DFT results

Q: What does r2SCAN+rVV10 give for beta-vanadium(IV) oxide sulfate [Pnma, orthorhombic]?
A: The bulk modulus B is 69 GPa.

Task: estimate the r2SCAN meta-GGA result for NaSc2S3 (sodium scandium sulfide) [P-3m1, trigonal].
Answer: bulk modulus B 68 GPa

Q: What does r2SCAN+rVV10 give for Ag2MgSnTe4 (silver magnesium tin telluride) [I-42m, tetragonal]?
A: The bulk modulus B is 43 GPa.

Task: estimate the r2SCAN+U result for Mn4OF6 [P42/nmc, tetragonal].
Answer: bulk modulus B 110 GPa

Q: What does r2SCAN meta-GGA give for Lu3AlO6 [R-3]?
A: The bulk modulus B is 177 GPa.

Task: estimate the r2SCAN+U result for BaBi3Fe3TiO12 [R3].
Answer: bulk modulus B 107 GPa

Task: estimate the r2SCAN meta-GGA result for Sr7Sn(BO3)6 [R-3, rhombohedral].
Answer: bulk modulus B 69 GPa

Q: What does r2SCAN meta-GGA give for TiVN (titanium vanadium nitride) [P4/nmm, tetragonal]?
A: The bulk modulus B is 242 GPa.

Task: estimate the DFT (PBEsol) result for ScNiAl2 [Cmcm].
Answer: bulk modulus B 114 GPa

Q: What does r2SCAN meta-GGA give for Mg3UN4 (magnesium uranium nitride) [I4/mmm, tetragonal]?
A: The bulk modulus B is 163 GPa.

Task: estimate the r2SCAN+U result for Y2MoO5 (yttrium molybdenum oxide) [Pnma, orthorhombic].
Answer: bulk modulus B 199 GPa

Task: estimate the r2SCAN+rVV10 result for Ga2Te5 [C2/m].
Answer: bulk modulus B 21 GPa

In the lab, VO2 (monoclinic M1, P21/c) shows a bulk modulus of 194 GPa (single crystal, 300 K, single-crystal XRD equation of state).
Task: estimate the r2SCAN meta-GGA result for rutile VO2 [P42/mnm].
Answer: bulk modulus B 242 GPa

Task: estimate the r2SCAN meta-GGA result for YScO2(O2) [Cm].
Answer: bulk modulus B 172 GPa

Task: estimate the r2SCAN meta-GGA result for Fe9ZnGe2 (iron zinc germanide) [P4/mmm, tetragonal].
Answer: bulk modulus B 153 GPa

Q: What does r2SCAN meta-GGA give for intermetallic Fe14CoGa [Cmmm, orthorhombic]?
A: The bulk modulus B is 176 GPa.